Computed values

compound & symmetry & case & method & atomic volume [Å³/atom] & observed \\
\hline
yttrium cobalt germanide (YCo$_{2}$Ge$_{2}$) & I4/mmm & - & HSE & 15 & - \\
Y3AlO6 & R3 & at 3 GPa & r²SCAN & 12 & - \\
anti-rutile Ti$_{2}$N & - & biaxially strained by +1.2% in the (110) plane & GGA-PBEsol & 12 & unstrained Ti2N (P42/mnm): volume 12.37 Å³/atom (diffraction) \\
PdK$_{2}$F$_{3}$Cl & Amm2 & - & DFT-LDA & 18 & - \\